Calculated properties

Within HSE06@PBE, a sheet of Ga4Se3S [Cm] (1 layer) is found to have a calculated E_gap of 2.93 eV. Within DFT-HSE06, a slab model of the (100) surface of Cu3Sb (~9 Å thick, outermost Cu replaced by Ag) is found to have a calculated E_gap of 0.00 eV. the NiAl5(100) surface [C2/m] (thickness t = 6.7 Å) was studied in DFT-PBE, where its calculated E_gap equals 0.00 eV. the ordered Ge0.8Si0.2(100) surface [C2/m] (slab thickness 5.7 Å, H-passivated) was studied in DFT (LDA), where its calculated E_gap equals 1.64 eV. When bulk Ge0.8Si0.2 (alloy, Fd-3m) is measured, the band gap is 0.86 eV (single crystal). alpha-quartz GeO2 was studied in MS2, where its calculated E_gap equals 3.81 eV. Experimentally, it has a band gap of 6.6 eV (hexagonal, quartz type). Within PBE0@PBE, a 2D form of ordered W0.5Mo0.5S2 [C2/m] (2-layer-thick film) is found to have a calculated E_gap of 2.47 eV. In experiments on W0.5Mo0.5S2 (alloy, P63/mmc), the optical gap is 1.87 eV (1 layer, reflectance contrast at room temperature). Within DFT-PBE, ordered Mg0.5Zn0.5Te [P3m1] is found to have a calculated E_gap of 1.22 eV. Within DFT-PBE, VP2O7 [P2_1] (remark: doubtful: the gap is so narrow that the bands may be crossed or inverted) is found to have a calculated E_gap of 0.06 eV. the Cu3In2AlO6(100) surface [C2/m] (thickness t = 5.1 Å) was studied in RPBE, where its calculated E_gap equals 1.16 eV. the YNbO4(001) surface [P2/c] (thickness t = 7.9 Å) was studied in HSE06@PBE, where its calculated E_gap equals 5.60 eV. Experiment gives bulk YNbO4 (monoclinic fergusonite, C2/c) a band gap of 4.55 eV (powder, UV-vis diffuse reflectance). Within HSE06@PBE, the wurtzite CdTe(10-10) surface (thickness t = 7.9 Å) is found to have a calculated E_gap of 2.15 eV. In experiments on CdTe (P63mc), the band gap is 1.47 eV (film, UV-Vis absorption). InGaAsSb [Pmn21] was studied in PBEsol0 (remark: doubtful: the step to a band edge, which was taken from another method's bands, may not hold here), where its calculated E_gap equals 0.00 eV.